{"compound": "Fe2VAl", "space_group": "Fm-3m", "method": "r2SCAN, Reuss's bound at 300 K", "Reuss bulk modulus at 300 K by r2SCAN [GPa]": 232.1}
{"compound": "double perovskite Sr2InOsO6", "method": "r2SCAN, Reuss's bound at 300 K", "Reuss bulk modulus at 300 K by r2SCAN [GPa]": 156.9}
{"compound": "BaLaGa3O7", "space_group": "Cmm2, No. 35", "method": "r2SCAN, Reuss's bound at 300 K", "Reuss bulk modulus at 300 K by r2SCAN [GPa]": 100.7}
{"compound": "scheelite LiLuF4", "method": "r2SCAN, Reuss's bound at 300 K", "Reuss bulk modulus at 300 K by r2SCAN [GPa]": 86.0, "observed": "bulk modulus = 85 GPa (tetragonal I4_1/a, Birch-Murnaghan fit to experimental P-V data)"}
{"compound": "Zn2CoTa2O8", "space_group": "C2/c, No. 15", "method": "r2SCAN, Reuss's bound at 300 K", "Reuss bulk modulus at 300 K by r2SCAN [GPa]": 126.3}
{"compound": "TiNb3B8", "space_group": "P6/mmm, No. 191", "method": "r2SCAN, Reuss's bound at 300 K", "Reuss bulk modulus at 300 K by r2SCAN [GPa]": 273.4}
{"compound": "BaNdAl3O7", "space_group": "Cmm2, No. 35", "method": "r2SCAN, Reuss's bound at 300 K", "Reuss bulk modulus at 300 K by r2SCAN [GPa]": 111.6}
{"compound": "Mg2Co5B4", "space_group": "Pbam, No. 55", "method": "r2SCAN, Reuss's bound at 300 K", "Reuss bulk modulus at 300 K by r2SCAN [GPa]": 196.4}
{"compound": "Ga2TeS2", "space_group": "I41md, No. 109", "method": "r2SCAN, Reuss's bound at 300 K", "Reuss bulk modulus at 300 K by r2SCAN [GPa]": 29.4}
{"compound": "La2Al2Si3", "space_group": "C2/m, No. 12", "method": "r2SCAN, Reuss's bound at 300 K", "Reuss bulk modulus at 300 K by r2SCAN [GPa]": 71.2}
{"compound": "BaV3O8", "space_group": "P21/m", "method": "r2SCAN, Reuss's bound at 300 K", "Reuss bulk modulus at 300 K by r2SCAN [GPa]": 65.1}
{"compound": "Sc3Te4", "space_group": "I4/mmm", "method": "r2SCAN, Reuss's bound at 300 K", "Reuss bulk modulus at 300 K by r2SCAN [GPa]": 52.5}
{"compound": "BaRh6B4", "space_group": "P6/mmm", "method": "r2SCAN, Reuss's bound at 300 K", "Reuss bulk modulus at 300 K by r2SCAN [GPa]": 177.1}
{"compound": "Zr5Al3", "space_group": "I4/mcm", "method": "r2SCAN, Reuss's bound at 300 K", "Reuss bulk modulus at 300 K by r2SCAN [GPa]": 103.8}
{"compound": "Y3Ni4Ga4", "space_group": "I-43m, No. 217", "method": "r2SCAN, Reuss's bound at 300 K", "Reuss bulk modulus at 300 K by r2SCAN [GPa]": 105.1}
{"compound": "TmMnGe", "space_group": "Pnma, No. 62", "method": "r2SCAN, Reuss's bound at 300 K", "Reuss bulk modulus at 300 K by r2SCAN [GPa]": 83.5}
{"compound": "A15 Mo3Sn", "space_group": "Pm-3n", "method": "r2SCAN, Reuss's bound at 300 K", "Reuss bulk modulus at 300 K by r2SCAN [GPa]": 223.4}
{"compound": "FeCo10B3", "space_group": "Fm-3m", "method": "r2SCAN, Reuss's bound at 300 K", "Reuss bulk modulus at 300 K by r2SCAN [GPa]": 213.0}
{"compound": "YMgCo2Ni2", "space_group": "Imm2", "method": "r2SCAN, Reuss's bound at 300 K", "Reuss bulk modulus at 300 K by r2SCAN [GPa]": 113.7}
{"compound": "CaNdAl3O7", "space_group": "Cmm2, No. 35", "method": "r2SCAN, Reuss's bound at 300 K", "Reuss bulk modulus at 300 K by r2SCAN [GPa]": 115.9}
{"compound": "Gd3InO6", "space_group": "R-3", "method": "r2SCAN, Reuss's bound at 300 K", "Reuss bulk modulus at 300 K by r2SCAN [GPa]": 142.1}
{"compound": "Y2ZrN3", "space_group": "P-3m1, No. 164", "method": "r2SCAN, Reuss's bound at 300 K", "Reuss bulk modulus at 300 K by r2SCAN [GPa]": 192.4}
{"compound": "PaSc", "space_group": "P-6m2, No. 187", "method": "r2SCAN+rVV10, Reuss's bound at 300 K", "Reuss bulk modulus at 300 K by r2SCAN [GPa]": 71.2}
{"compound": "TiCoNi2", "space_group": "Amm2, No. 38", "method": "r2SCAN, Reuss's bound at 300 K", "Reuss bulk modulus at 300 K by r2SCAN [GPa]": 192.9}
{"compound": "Hf2ZrC3", "space_group": "P-3m1, No. 164", "method": "r2SCAN, Reuss's bound at 300 K", "Reuss bulk modulus at 300 K by r2SCAN [GPa]": 233.5}
{"compound": "LiEuSn", "space_group": "P-6m2, No. 187", "method": "r2SCAN, Reuss's bound at 300 K", "Reuss bulk modulus at 300 K by r2SCAN [GPa]": 32.2}
{"compound": "CaRh5As2", "space_group": "Immm, No. 71", "method": "r2SCAN, Reuss's bound at 300 K", "Reuss bulk modulus at 300 K by r2SCAN [GPa]": 152.7}
{"compound": "Co3Ni7", "space_group": "C2/m, No. 12", "method": "r2SCAN, Reuss's bound at 300 K", "Reuss bulk modulus at 300 K by r2SCAN [GPa]": 205.4}
{"compound": "type-I clathrate Ba4Si23", "method": "r2SCAN, Reuss's bound at 300 K", "Reuss bulk modulus at 300 K by r2SCAN [GPa]": 75.9, "observed": "bulk modulus = 93 GPa (clathrate, 298 K, XRD)"}
{"compound": "Co7Ni2", "space_group": "Cmcm, No. 63", "method": "r2SCAN, Reuss's bound at 300 K", "Reuss bulk modulus at 300 K by r2SCAN [GPa]": 208.6}
{"compound": "c-BP", "method": "r2SCAN, Reuss's bound at 300 K", "Reuss bulk modulus at 300 K by r2SCAN [GPa]": 164.5, "observed": "bulk modulus = 173 GPa (zinc blende, elastic measurements)"}
{"compound": "FePt5", "space_group": "Cmmm", "method": "r2SCAN, Reuss's bound at 300 K", "Reuss bulk modulus at 300 K by r2SCAN [GPa]": 242.2}